1. hexagonal BiPO4 (space group P3121), Sb substituting for P, 1 in 6: HSE06 computed largest energy gap near the Fermi level 4.427 eV, computed E_LUMO − E_HOMO 4.427 eV; vs experimental value: undoped BiPO4 (P21/c): band gap = 3.92 eV (powder, diffuse reflectance)
2. Zn₇SeTe₆ (space group R3m), S_Te center (site 4 of 6), 1 in 18: HSE06 computed largest energy gap near the Fermi level 1.670 eV, computed E_LUMO − E_HOMO 1.670 eV
3. K₂MgH₄Cr₂O₁₀ (space group P-1), Se_O center (site 2 of 5), 1 in 20: HSE06 computed largest energy gap near the Fermi level 2.855 eV, computed E_LUMO − E_HOMO 2.855 eV
4. YSc₂In₃N₆ (space group P4mm): HSE06 computed largest energy gap near the Fermi level 1.444 eV, computed E_LUMO − E_HOMO 1.444 eV
5. Mg2Si2P3As (space group C2), Sb substituting for As, 1 in 8: HLE17 computed largest energy gap near the Fermi level 2.188 eV, computed E_LUMO − E_HOMO 2.188 eV
6. cinnabar (HgS) (space group P3221), As substituting for Hg, 8.33% As: HSE06 computed largest energy gap near the Fermi level 1.555 eV, computed E_LUMO − E_HOMO 0.000 eV; vs experimental value: undoped HgS (red HgS, P3121): band gap = 2.1 eV
7. ScOBr, sheet: HSE06 computed largest energy gap near the Fermi level 4.855 eV, computed E_LUMO − E_HOMO 4.855 eV
8. KNa2ScI6 (space group R3), neutral I vacancy (site 2 of 2), 30-atom cell: HSE06 computed largest energy gap near the Fermi level 2.951 eV, computed E_LUMO − E_HOMO 0.140 eV, total spin moment per cell 1 μB, maximum spin magnetic moment on a single atom 0.788 μB
9. ordered In₀.₅Ga₀.₁₂₅Al₀.₃₇₅N (space group Pm), Cd_In center (site 2 of 4), 1 in 8: HSE06 computed largest energy gap near the Fermi level 1.888 eV, computed E_LUMO − E_HOMO 0.000 eV
10. ordered AlP₀.₅As₀.₅ (space group R3), Ge_Al center (site 3 of 4), 1 in 16: r2SCAN computed largest energy gap near the Fermi level 0.437 eV, computed E_LUMO − E_HOMO 0.160 eV
11. SrGe₂O₅ (space group C2/c), Ga_Ge center (6-fold site), 1 in 8: HSE06 computed largest energy gap near the Fermi level 3.490 eV, computed E_LUMO − E_HOMO 0.215 eV, total spin moment per cell 1 μB, maximum spin magnetic moment on a single atom 0.350 μB
12. AgBO2 (space group C2/m), Zn substituting for B, 1 in 8: LAK computed largest energy gap near the Fermi level 1.921 eV